Benchmark for C10H10Cl4MnN2 (C2/c)

Volume
- calculated, r2SCAN+rVV10: 11.13 Å³/atom
- experiment: 11.41 Å³/atom (173 K, diffraction)